Calculated properties

Compound, Symmetry, System, Theory, Result, measured
HfVSe4, -, sheet, DFT (PBEsol), cell length a 3.514 Å; cell parameter along the b axis 6.103 Å; average nearest-neighbor distance ⟨dNN⟩ 2.540 Å; thickness t measured between outermost atomic centres 3.228 Å, -
TiTaSiGe, "Pmmm, orthorhombic", -3% biaxial strain in the (001) plane, DFT (PBEsol), cell length a 3.464 Å; cell parameter along the b axis 4.468 Å; lattice parameter c 7.788 Å; D_calc 9.078 g/cc; average nearest-neighbor distance ⟨dNN⟩ 2.586 Å; shortest center-to-vertex distance in the Si coordination polyhedron 2.574 Å, -
MgNiMn3O8, "R-3m, rhombohedral", -, PBE+U, cell length a 5.876 Å; lattice parameter c 14.64 Å, -
Mo5MnRu10B4, P4/m, -, DFT (PBE), cell length a 9.386 Å; lattice parameter c 2.900 Å, -
In6PAs3Sb2, "P3m1, trigonal", -2.4% biaxial strain in the (0001) plane, DFT (PBE), cell length a 4.334 Å; lattice parameter c 22.10 Å; D_calc 5.488 g/cc; average nearest-neighbor distance ⟨dNN⟩ 2.667 Å; shortest center-to-vertex distance in the As coordination polyhedron 2.661 Å; longest As bond length in the first coordination shell 2.674 Å, -
TiSiC2, P63mc, +2% biaxial strain in the (0001) plane, DFT (PBE), cell length a 3.302 Å; lattice parameter c 10.23 Å; D_calc 3.439 g/cc; average nearest-neighbor distance ⟨dNN⟩ 1.934 Å; shortest center-to-vertex distance in the C coordination polyhedron 1.882 Å; longest C bond length in the first coordination shell 2.121 Å, -
NbMoN2, "P-6m2, hexagonal", at 5 GPa, r2SCAN meta-GGA, cell length a 2.900 Å; lattice parameter c 11.27 Å; D_calc 8.777 g/cc; average nearest-neighbor distance ⟨dNN⟩ 2.182 Å; shortest center-to-vertex distance in the Mo coordination polyhedron 2.165 Å; longest Mo bond length in the first coordination shell 2.168 Å, -
SnGe3, P-4m2, -, DFT (PBEsol), cell length a 4.170 Å; lattice parameter c 5.912 Å; D_calc 5.437 g/cc; average nearest-neighbor distance ⟨dNN⟩ 2.528 Å; shortest center-to-vertex distance in the Sn coordination polyhedron 2.616 Å; longest Sn bond length in the first coordination shell 2.616 Å, -
germylene, "P43212, tetragonal", -, rev-vdW-DF2, cell length a 4.508 Å; lattice parameter c 7.548 Å; D_calc 3.232 g/cc; average nearest-neighbor distance ⟨dNN⟩ 1.668 Å; shortest center-to-vertex distance in the H coordination polyhedron 1.668 Å; longest H bond length in the first coordination shell 1.668 Å, -
SbMnO3, I4mm, -, rev-vdW-DF2, cell length a 5.160 Å; lattice parameter c 9.257 Å; D_calc 6.057 g/cc; average nearest-neighbor distance ⟨dNN⟩ 1.985 Å, -
cubic lead titanate, "Pm-3m, cubic", at 3 GPa, DFT (PBE), cell length a 3.947 Å; D_calc 8.187 g/cc; average nearest-neighbor distance ⟨dNN⟩ 2.137 Å; shortest center-to-vertex distance in the Ti coordination polyhedron 1.973 Å; longest Ti bond length in the first coordination shell 1.973 Å; volumetric strain -1.666 %, "PbTiO3 (P4mm) at ambient pressure: density = 7.9 g/cm³ (single crystal); PbTiO3 (cubic perovskite, Pm-3m) at ambient pressure: a = 3.96 Å"
A-type lanthanum oxide, -, +1% uniaxial strain along [0001], DFT (PBE), cell length a 3.928 Å; lattice parameter c 6.244 Å; D_calc 6.484 g/cc; average nearest-neighbor distance ⟨dNN⟩ 2.441 Å; shortest center-to-vertex distance in the O coordination polyhedron 2.365 Å; longest O bond length in the first coordination shell 2.746 Å, "unstrained La2O3 (La2O3 type, P-3m1): a = 3.95, c = 6.15 Å; unstrained La2O3 (P-3m1): density = 6.51 g/cm³ (theoretical full density)"
ordered SnS1.75Te0.25, "R3m, rhombohedral", -, DFT (PBEsol), cell length a 7.516 Å; lattice parameter c 17.90 Å; D_calc 4.704 g/cc; average nearest-neighbor distance ⟨dNN⟩ 2.601 Å, -
YSc2AlN4, C2, -, DFT (PBEsol), cell length a 6.325 Å; cell parameter along the b axis 12.64 Å; lattice parameter c 5.537 Å; D_calc 4.781 g/cc; average nearest-neighbor distance ⟨dNN⟩ 2.153 Å; angle between the a and c axes of the conventional cell 124.7 °, -
distorted antiperovskite Ca3NAs, -, +0.5% biaxial strain in the (010) plane, DFT (PBEsol), cell length a 6.679 Å; cell parameter along the b axis 9.418 Å; lattice parameter c 6.679 Å; D_calc 3.307 g/cc; average nearest-neighbor distance ⟨dNN⟩ 2.512 Å; shortest center-to-vertex distance in the Ca coordination polyhedron 2.369 Å, "Ca3NAs (Pnma): a = 6.711, b = 9.52, c = 6.716 Å (diffraction, on the paper's own axes)"
BaTi2Sb2S, "P4/mmm, tetragonal", +1.6% uniaxial strain along [001], DFT (PBEsol), cell length a 4.660 Å; lattice parameter c 6.598 Å; D_calc 5.895 g/cc; average nearest-neighbor distance ⟨dNN⟩ 2.681 Å; shortest center-to-vertex distance in the Ti coordination polyhedron 2.330 Å; longest Ti bond length in the first coordination shell 2.330 Å, -
Mn3AgN, "P-4m2, tetragonal", -1% biaxial strain in the (001) plane, DFT (PBEsol), cell length a 3.870 Å; lattice parameter c 3.812 Å; D_calc 8.337 g/cc; average nearest-neighbor distance ⟨dNN⟩ 2.070 Å; shortest center-to-vertex distance in the Ag coordination polyhedron 2.666 Å; longest Ag bond length in the first coordination shell 2.768 Å, -
Ba2PbSn3O9, "P4/mmm, tetragonal", at 5 GPa, r2SCAN meta-GGA, cell length a 4.079 Å; lattice parameter c 12.23 Å; D_calc 8.014 g/cc; average nearest-neighbor distance ⟨dNN⟩ 2.203 Å, -
Mg2Cd6S3Se5, "Cm, monoclinic", +1% biaxial strain in the (001) plane, r2SCAN meta-GGA, cell length a 28.80 Å; cell parameter along the b axis 4.288 Å; lattice parameter c 7.285 Å; D_calc 4.649 g/cc; average nearest-neighbor distance ⟨dNN⟩ 2.562 Å; shortest center-to-vertex distance in the S coordination polyhedron 2.449 Å, -
TiVO4, "P-421m, tetragonal", -3% uniaxial strain along [001], DFT (PBEsol), cell length a 4.603 Å; lattice parameter c 5.591 Å; D_calc 4.565 g/cc; average nearest-neighbor distance ⟨dNN⟩ 1.883 Å; shortest center-to-vertex distance in the V coordination polyhedron 1.865 Å; longest V bond length in the first coordination shell 1.944 Å, -
CuCr2Se4, "Fd-3m, cubic", -, DFT-LDA, cell length a 10.09 Å; D_calc 6.245 g/cc; average nearest-neighbor distance ⟨dNN⟩ 2.350 Å, "a = 10.337 Å (293 K, diffraction), density = 5.818 g/cm³ (spinel, ceramic, X-ray density)"
hexagonal GST, -, -, rev-vdW-DF2, cell length a 4.276 Å; lattice parameter c 17.13 Å; D_calc 6.285 g/cc; average nearest-neighbor distance ⟨dNN⟩ 3.002 Å; shortest center-to-vertex distance in the Sb coordination polyhedron 3.014 Å; longest Sb bond length in the first coordination shell 3.193 Å, "a = 4.2, c = 17.2 Å (stable trigonal, electron diffraction), density = 6.441 g/cm³ (trigonal, X-ray density)"
ordered W0.5Mo0.5Se2, "P21/m, monoclinic", +1.2% uniaxial strain along [100], PBE+D3(BJ), cell length a 5.980 Å; cell parameter along the b axis 3.272 Å; lattice parameter c 12.57 Å; D_calc 8.072 g/cc; average nearest-neighbor distance ⟨dNN⟩ 2.542 Å; shortest center-to-vertex distance in the Mo coordination polyhedron 2.506 Å, -
NaLiAl2O4, "Pc, monoclinic", +1% biaxial strain in the (100) plane, DFT (PBE), cell length a 5.056 Å; cell parameter along the b axis 6.876 Å; lattice parameter c 5.459 Å; D_calc 2.588 g/cc; average nearest-neighbor distance ⟨dNN⟩ 1.859 Å; shortest center-to-vertex distance in the Al coordination polyhedron 1.750 Å, -